DFT results

According to PET-OMat-S (machine-learned potential), a neutral Ti vacancy in ZrTi2N3 (I4/mmm) (30-atom cell, from the pure elements) has a formation energy of 2.76 eV.
At the PET-OMat-S (machine-learned potential) level, MgCo₆Si₂Ge₄ (P6̄m2) (remark: doubtful: the cell and its end members may not have kept one structure) shows an energy of mixing from MgCo6Ge6 and MgCo6Si6 in the P6/mmm structure of -0.416 meV/atom.
At the PBE level, the neutral V_{Zr} defect in ZrTaC₂ (P4/mmm) (32-atom cell) shows a density of states within about 0.4 eV of the Fermi level of 0.270 states/eV per atom.
At the r2SCAN level, a two-dimensional crystal of FeNi₃S₄ (remark: doubtful) shows a density of states within about 0.4 eV of the Fermi level of 0.610 states/eV per atom and a largest spin moment on one atom of 2.743 μB.
At the LDA level, the As_{Se} defect in ZrTiS₂Se₂ (P3̄m1) (1 in 8) shows a density of states within about 0.4 eV of the Fermi level of 0.368 states/eV per atom.
According to PBE0, the neutral V_{Cl} defect (site 2 of 3) in Cs₆Cl₅Br (Cmmm) (24-atom cell) (remark: doubtful) has a net spin moment of the cell of 0.000 μB and a largest spin moment on one atom of 0.000 μB.
At the MS2 level, a sheet of 1T-SnSe2 (P-3m1) (4 layers) shows a computed smallest direct gap of 1.273 eV. In experiments on bulk SnSe2 (P-3m1), the smallest direct gap is 1.62 eV (optical measurement).
According to PET-OMAD-S (machine-learned potential), the (11-20) surface of PbSnO2 (R3m) (7.6 Å film) has a surface energy of -0.04 J/m².
At the PBEsol+D3(BJ) level, a two-dimensional crystal of plumbous iodide (P6₃mc) (3 layers) shows an ionization potential of 6.19 eV.
At the SevenNet-l3i5 (machine-learned potential) level, Co₄Pd₃ (C2/m) shows a bulk modulus of 164 GPa.
According to PBE, the (010) surface of Mn3Pd2Au (Cmmm) (12.0 Å film) has a computed band gap of 0.00 eV.
According to HSE06, strontium magnesium tetrafluoride (Cmc2₁) has a computed widest gap near the Fermi level of 8.855 eV and a computed gap between filled and empty levels of 8.855 eV.
According to PBE, Hg₂Zn₃S₅ (Cm) has a computed widest gap near the Fermi level of 0.359 eV and a computed gap between filled and empty levels of 0.359 eV.
According to HSE06, a sheet of Ge2IBr3 has an electron affinity of 3.74 eV.
At the PBEsol level, the neutral V_{Ni} defect in HfCoNiSi₂ (I4̄m2) (25-atom cell) (remark: doubtful) shows a net spin moment of the cell of 0.000 μB.
At the PBE0 level, the Bi_{Cd} defect (site 2 of 3) in Cd₃Zn₃S₄Se₂ (P3m1) (1 in 9) shows a computed widest gap near the Fermi level of 2.146 eV, a computed gap between filled and empty levels of 0.698 eV, a net spin moment of the cell of 0.981 μB and a largest spin moment on one atom of 0.197 μB.
At the PBE level, the C_{N} defect (next to 1 In and 5 Sc) in Sc₂InN₃ (C2/m) (16.7% C) shows a lattice constant a of 16.96 Å, a lattice constant b of 3.266 Å, a lattice constant c of 5.609 Å, a mean distance from the doped site to its 6 nearest neighbours of 2.317 Å and a change in volume per atom of 1.960 %.
At the PBE level, a sheet of Janus PtSSe (P3m1) (2 layers) (remark: doubtful) shows an electron affinity of 5.37 eV.
According to PBE, defect chalcopyrite CdIn2Te4 (I-4) has a lattice constant a of 6.407 Å, a lattice constant c of 12.70 Å, a density of 5.431 g/cm³, a mean distance to the nearest neighbour of 2.852 Å and a mean distance from In to its 4 nearest neighbours of 2.851 Å. In experiments on CdIn2Te4 (I-4), a = 6.205, c = 12.41 Å (defect chalcopyrite, 298 K) and the density is 5.9 g/cm³ (defect chalcopyrite).
At the LDA level, the (11-20) surface of ferroelectric LiNbO3 (R3c) (10.4 Å film) shows an ionization potential of 6.86 eV.
According to revPBE, a (100) slab of t-hafnium(IV) oxide (8.9 Å film) has an electron affinity of 1.83 eV. Experimentally, HfO2 (phase not stated) has an electron affinity of 2.7 eV.
At the PBEsol level, the (11-20) surface of BiP (R3m) (10.2 Å film) shows a computed band gap of 0.25 eV.
At the revPBE level, LaSn₂ (Cmmm) (remark: doubtful: it includes the strain energy of another functional's geometry) shows a formation energy of -0.58 eV per atom.
According to TPSS, Sr2GaVO6 (Fm-3m) (remark: doubtful: it includes the strain energy of another functional's geometry) has a formation energy of -2.59 eV per atom.